First-principles data

1. cubic ordered Na0.5Li1.5S [Pn-3m]: GGA-PBEsol shear modulus (Hill average) 20.67 GPa, Young's modulus (Hill average) 52.51 GPa, highest zone-centre vibration of the computed cell 422.4 cm⁻¹, energy of mixing from Li2S and Na2S in the Fm-3m structure 71.76 meV/atom, Poisson's ratio (Hill average) 0.271, longitudinal speed of sound in a polycrystal 6.198 km/s
2. L10 TiAl, at 4 GPa: PET-OMAD-S (machine-learned potential) shear modulus (Hill average) 67.42 GPa, Young's modulus (Hill average) 171.4 GPa, elastic constant C11 192.0 GPa, elastic constant C12 69.78 GPa, elastic constant C13 103.3 GPa, elastic constant C33 189.9 GPa [measured: TiAl (L1_0 (gamma), P4/mmm) at ambient pressure: Young's modulus = 174.1 GPa (polycrystal, 298 K, single-phase, composition off-stoichiometric, electropolished, tensile test); TiAl (γ, P4/mmm) at ambient pressure: shear modulus = 75.7 GPa (298 K)]
3. tetragonal ordered In0.5Al0.5Sb [P-4m2]: GGA-PBEsol shear modulus (Hill average) 24.49 GPa, Young's modulus (Hill average) 62.85 GPa, elastic constant C11 86.08 GPa, elastic constant C12 22.30 GPa, elastic constant C13 37.02 GPa
4. tetragonal Ru2Al3 [I4/mmm]: PET-OMAD-S (machine-learned potential) shear modulus (Hill average) 96.60 GPa, Young's modulus (Hill average) 245.6 GPa, elastic constant C11 287.9 GPa, elastic constant C12 142.0 GPa, elastic constant C13 122.5 GPa, elastic constant C33 262.4 GPa
5. orthorhombic WMoIrCu [Pmm2]: PET-OMat-S (machine-learned potential) shear modulus (Hill average) 96.88 GPa, Young's modulus (Hill average) 258.2 GPa, Poisson's ratio (Hill average) 0.333, longitudinal speed of sound in a polycrystal 5.030 km/s, transverse speed of sound in a polycrystal 2.519 km/s, elastic Debye temperature 344.5 K
6. orthorhombic Ta2MoCN2 [Amm2]: PET-OMat-S (machine-learned potential) shear modulus (Hill average) 163.0 GPa, Young's modulus (Hill average) 414.9 GPa, Poisson's ratio (Hill average) 0.273, longitudinal speed of sound in a polycrystal 6.585 km/s, transverse speed of sound in a polycrystal 3.681 km/s, elastic Debye temperature 541.2 K
7. rhombohedral AlBP2 [R3m], uniaxial strain ε = +1.6% along [0001]: GGA-PBEsol shear modulus (Hill average) 72.46 GPa, Young's modulus (Hill average) 176.2 GPa, elastic constant C11 198.1 GPa, elastic constant C12 45.98 GPa, elastic constant C13 45.02 GPa
8. AuCuAl2 [P3m1]: PET-MAD-S 1.6 (machine-learned potential) shear modulus (Hill average) 34.38 GPa, Young's modulus (Hill average) 92.94 GPa, elastic constant C11 127.4 GPa, elastic constant C12 75.80 GPa, elastic constant C13 90.68 GPa, elastic constant C33 204.9 GPa
9. tetragonal SnGeSi4 [I-4m2]: DFT-LDA shear modulus (Hill average) 55.43 GPa, Young's modulus (Hill average) 135.6 GPa, elastic constant C11 163.6 GPa, elastic constant C12 27.65 GPa, elastic constant C13 53.57 GPa
10. Zn4TeO3 [P-43m]: PET-OMAD-S (machine-learned potential) shear modulus (Hill average) 24.28 GPa, Young's modulus (Hill average) 67.55 GPa, highest zone-centre vibration of the computed cell 401.8 cm⁻¹, energy of mixing from ZnTe and ZnO in the F-43m structure 237.7 meV/atom, Poisson's ratio (Hill average) 0.391, longitudinal speed of sound in a polycrystal 4.723 km/s
11. trigonal Zr2CB [P-3m1]: PET-OMat-S (machine-learned potential) shear modulus (Hill average) 113.4 GPa, Young's modulus (Hill average) 282.7 GPa, elastic constant C11 308.7 GPa, elastic constant C12 113.8 GPa, elastic constant C13 131.3 GPa, elastic constant C33 303.3 GPa
12. fcc Ca: PET-MAD-S 1.6 (machine-learned potential) shear modulus (Hill average) 10.81 GPa, Young's modulus (Hill average) 26.94 GPa, elastic constant C11 23.94 GPa, elastic constant C12 14.57 GPa, elastic constant C44 18.72 GPa, Poisson's ratio (Hill average) 0.246 [measured: shear modulus = 7.85 GPa (348 K), Young's modulus = 19.52 GPa (fcc (A1), 348 K), C11 = 27 GPa, C12 = 16 GPa (single crystal), C44 = 14 GPa (single crystal), Poisson's ratio = 0.31 (fcc, polycrystal, derived from measured elastic moduli)]
13. BaCdO2 [P4/mmm]: GGA-PBEsol shear modulus (Hill average) 39.59 GPa, Young's modulus (Hill average) 104.0 GPa, highest zone-centre vibration of the computed cell 383.4 cm⁻¹, Poisson's ratio (Hill average) 0.314, longitudinal speed of sound in a polycrystal 4.617 km/s, transverse speed of sound in a polycrystal 2.405 km/s
14. Na2O [Fm-3m]: GGA-PBE shear modulus (Hill average) 30.44 GPa, Young's modulus (Hill average) 74.61 GPa, elastic constant C11 102.8 GPa, elastic constant C12 16.57 GPa, elastic constant C44 24.03 GPa
15. diamond (C): PET-OMAD-S (machine-learned potential) shear modulus (Hill average) 471.1 GPa, Young's modulus (Hill average) 1031 GPa, elastic constant C11 960.4 GPa, elastic constant C12 155.8 GPa, elastic constant C44 523.4 GPa, highest zone-centre vibration of the computed cell 1272 cm⁻¹ [measured: shear modulus = 535 GPa (diamond, isotropic average), Young's modulus = 1000 GPa (diamond, type IIa), C11 = 1076.4 GPa (cubic, 298 K), C12 = 125 GPa (diamond, 300 K), C44 = 566 GPa (diamond, single crystal, 298 K)]
16. cubic Nb3Sb [Pm-3n]: GGA-PBEsol shear modulus (Hill average) 90.51 GPa, Young's modulus (Hill average) 234.1 GPa, elastic constant C11 339.8 GPa, elastic constant C12 112.7 GPa, elastic constant C44 77.72 GPa, Poisson's ratio (Hill average) 0.293
17. tetragonal ordered Cd0.75Zn0.25S [P-4m2]: PET-OMAD-S (machine-learned potential) shear modulus (Hill average) 19.95 GPa, Young's modulus (Hill average) 54.19 GPa, elastic constant C11 96.72 GPa, elastic constant C12 36.89 GPa, elastic constant C13 56.50 GPa, elastic constant C33 81.23 GPa
18. tetragonal TaTiNbN3 [I4mm]: MACE-MPA-0 (machine-learned potential) shear modulus (Hill average) 99.13 GPa, Young's modulus (Hill average) 266.5 GPa, elastic constant C11 407.9 GPa, elastic constant C12 289.9 GPa, elastic constant C13 183.3 GPa, elastic constant C33 442.4 GPa
19. tetragonal ordered AlAs0.5Sb0.5 [P-4m2], (001)-plane biaxial strain: +2%: GGA-PBEsol shear modulus (Hill average) 33.02 GPa, Young's modulus (Hill average) 82.91 GPa, elastic constant C11 104.9 GPa, elastic constant C12 23.64 GPa, elastic constant C13 42.90 GPa
20. Heusler ScCu2Al, keeping the ScCu2Ga lattice: PET-OMAD-S (machine-learned potential) shear modulus (Hill average) 47.55 GPa, Young's modulus (Hill average) 125.2 GPa, elastic constant C11 149.8 GPa, elastic constant C12 95.19 GPa, elastic constant C44 68.93 GPa, Poisson's ratio (Hill average) 0.316
21. AlB2-type TaB2 [P6/mmm]: GGA-PBEsol shear modulus (Hill average) 216.7 GPa, Young's modulus (Hill average) 530.2 GPa, elastic constant C11 633.4 GPa, elastic constant C12 142.9 GPa, elastic constant C13 213.0 GPa, elastic constant C33 479.0 GPa [measured: shear modulus = 228 GPa (powder), Young's modulus = 551 GPa]
22. clausthalite (PbSe): GGA-PBE shear modulus (Hill average) 27.43 GPa, Young's modulus (Hill average) 68.88 GPa, elastic constant C11 116.3 GPa, elastic constant C12 12.35 GPa, elastic constant C44 17.35 GPa [measured: shear modulus = 25.3 GPa (300 K, from measured sound speeds, ultrasonic pulse-echo), Young's modulus = 65.2 GPa (300 K, ultrasonic pulse-echo), C11 = 123.7 GPa (300 K), C12 = 19.3 GPa (rock salt, 298 K), C44 = 16.42 GPa (rock salt, 195.8 K)]
23. LiF: PET-OMAD-S (machine-learned potential) shear modulus (Hill average) 56.24 GPa, Young's modulus (Hill average) 138.4 GPa, elastic constant C11 143.3 GPa, elastic constant C12 56.74 GPa, elastic constant C44 67.01 GPa, highest zone-centre vibration of the computed cell 471.7 cm⁻¹ [measured: shear modulus = 48.82 GPa (rock salt, 295 K, adiabatic, Hill average from single-crystal constants, ultrasonic pulse), Young's modulus = 118.64 GPa (NaCl structure, polycrystal, 298 K, Voigt-Reuss-Hill average of single-crystal constants, from single-crystal elastic constants), C11 = 113.97 GPa (NaCl type, single crystal, 298 K), C12 = 43.3 GPa (single crystal, 298 K), C44 = 63.64 GPa (NaCl type, single crystal, 298 K)]
24. NaCl-type BaO: DFT-LDA shear modulus (Hill average) 40.68 GPa, Young's modulus (Hill average) 105.5 GPa, elastic constant C11 155.9 GPa, elastic constant C12 51.34 GPa, elastic constant C44 34.37 GPa, highest zone-centre vibration of the computed cell 167.7 cm⁻¹ [measured: shear modulus = 36.7 GPa (rock salt, 280 K, adiabatic, Hill average of single-crystal constants, ultrasonic pulse), C11 = 121 GPa (rocksalt), C12 = 50 GPa (experimental value quoted from Madelung's handbook), C44 = 34 GPa (single crystal, single-crystal ultrasonics)]